DFT results

Within GGA-PBE, Sr2AlIn3S8 (space group Pm) (remark: doubtful) is found to have a hole mass (harmonic mean over directions) of 0.973 m_e.
Experimentally, Ge (Fd-3m) has a = 5.65 Å (single crystal, 300 K). Within GGA-PBE, diamond-cubic Ge (space group Fd-3m) is found to have a lattice constant a of 5.767 Å.
A two-dimensional structure of FeS2Te2V (space group Cm) (1-layer slab) was studied in vdW-DF-C09, where its magnetic moment equals 0.11 μB per atom.
Within GGA-PBE, a neutral Al-on-Zr antisite in ZrAlB4 (space group Pmmm) (24-atom cell, from the pure elements) is found to have a formation energy of 3.19 eV.
Within GGA-PBEsol, the (010) face of magnesium antimonide (MgSb2) (space group P21/m) (8.1-Å-thick slab) is found to have a surface energy of 0.33 J/m².
Within LDA, a two-dimensional structure of 1T-HfSe2 (space group P-3m1) (4 monolayers) is found to have an electron affinity of 5.38 eV.
Within GGA-PBEsol, a two-dimensional structure of S2Se4SnTaZr (remark: doubtful: it includes the strain energy of another functional's geometry) is found to have an energy of mixing from ZrTaSnS6 and ZrTaSnSe6 as such sheets of -2.773 meV/atom.
In experiments on InN (P63mc), the electron affinity is 5.8 eV (approximate). The (10-10) face of indium nitride (InN) (9.3-Å-thick slab) was studied in GGA-PBE, where its electron affinity equals 4.78 eV.
B substituting for C (next to 4 Si) in HfSi4C5 (space group I-4) (1 in 20) was studied in r2SCAN+rVV10 (remark: doubtful: it includes the strain energy of another functional's geometry), where its substitution energy equals 2.05 eV.
barium tin fluoride (BaSnF4) (space group P4/nmm) was studied in PBEsol+D3(BJ), where its volume equals 16.3 Å³ per atom.
A neutral Hf vacancy (3-fold site) in eta-Hf3N2 (space group R-3m) (35-atom cell) was studied in GGA-PBE, where its density of states within about 0.4 eV of the Fermi level equals 0.457 states/eV per atom.
Within r²SCAN, the (11-20) surface of SrAlGe (space group P-6m2) (4.3 Å film) is found to have a density of states within about 0.2 eV of the Fermi level of 0.926 states/eV per atom.
Within HSE06@PBE, BaSrH3NSe6 (space group P-62c) is found to have a computed band gap of 0.66 eV.
A neutral vacancy on the fluorine sublattice (V_F) (5-fold site) in Suzuki phase F8Li6Mg (30 atoms per supercell) was studied in PBE+D3(BJ), where its net spin moment of the cell equals 1 μB and its largest spin moment on one atom equals 0.065 μB.
Measurements on O2Sn (P42/mnm) find an electron affinity of 4.8 eV. Within HSE06@PBE, the (100) face of tetragonal rutile O2Sn (7.2-Å-thick slab) is found to have an electron affinity of 6.37 eV.
Within r²SCAN, a chlorine dopant on an oxygen site (Cl_O) (site 2 of 3) in scandium indium aluminum oxide (ScInAl2O6) (space group P-3m1) (1 out of 24) is found to have a substitution energy of 6.05 eV.
The (11-20) face of calcium zirconium oxide (CaZrO3) (space group P3m1) (3.5-Å-thick slab) was studied in LDA, where its surface energy equals 1.19 J/m².
A neutral P vacancy (9-fold site) in MoRuP (space group P31m) (27-atom cell, from the pure elements) was studied in PET-OMat-S (machine-learned potential), where its formation energy equals 3.87 eV.
A film with its surfaces parallel to the (001) planes of intermetallic W2Mo (thickness: approx. 14 Å) was studied in GGA-PBEsol, where its computed band gap equals 0.00 eV.
Mg substituting for In in InGaAlAs3 (space group P3m1) (1 in 4) was studied in r2SCAN+rVV10, where its computed widest gap near the Fermi level equals 0.749 eV and its computed gap between filled and empty levels equals 0.000 eV.
A two-dimensional structure of In2SSe was studied in GGA-PBEsol (remark: doubtful), where its ionization energy equals 6.30 eV.
When bulk PbBr2 (Pnma) is measured, the optical gap is 3.97 eV (8 K, polarized reflectance). Within rev-vdW-DF2, a sheet of PbBr2 (space group P-3m1) (2 layers) is found to have a computed smallest direct gap of 2.716 eV.
Within LDA, ClCs4GeI11Sn (space group Cm) (remark: doubtful: it includes the strain energy of another functional's geometry) is found to have a formation energy of -1.26 eV per atom.
A sheet of Hf6S10TeSe was studied in LDA, where its ionization energy equals 5.88 eV.
A neutral vacancy on the selenium sublattice (V_Se) (site 4 of 4) in tantalum niobium selenide (TaNb3Se8) (space group P2/m) (24-atom supercell, referenced to the pure elements) was studied in GGA-PBE (remark: doubtful: it includes the strain energy of another functional's geometry), where its formation energy equals 2.52 eV.
Within GGA-PBE, the (11-20) face of Al4As4GaSb (space group R3m) (6.2-Å-thick slab) is found to have an ionization energy of 5.13 eV.
Cr substituting for Zn in rock-salt ZnO (space group Fm-3m) (1 in 16) was studied in LDA (remark: doubtful: the moment doesn't fit the electron count, so bands are partly filled on this k-mesh), where its net spin moment of the cell equals 3.037 μB and its largest spin moment on one atom equals 3.052 μB.
sodium bismuth sulfide (NaBiS2) (space group R-3m) was studied in WC (remark: doubtful: it includes the strain energy of another functional's geometry), where its formation energy equals -0.78 eV per atom.
CoPtSi4 (space group P4/mmm) was studied in GGA-PBEsol, where its density of states within about 0.2 eV of the Fermi level equals 0.205 states/eV per atom.
Within PBE+D3, the (11-20) surface of Cd3ZnS2Se2 (space group R3m) (10.3 Å film) is found to have an electron affinity of 4.07 eV.
A neutral vacancy on the magnesium sublattice (V_Mg) in HgMgSeTe (space group R3m) (28 atoms per supercell) was studied in r²SCAN, where its computed widest gap near the Fermi level equals 0.939 eV and its computed gap between filled and empty levels equals 0.000 eV.
Within SevenNet-0 (machine-learned potential), a neutral Si-on-Ti antisite in TiSi2O6 (space group C222) (36-atom cell, from the pure elements) is found to have a formation energy of 1.06 eV.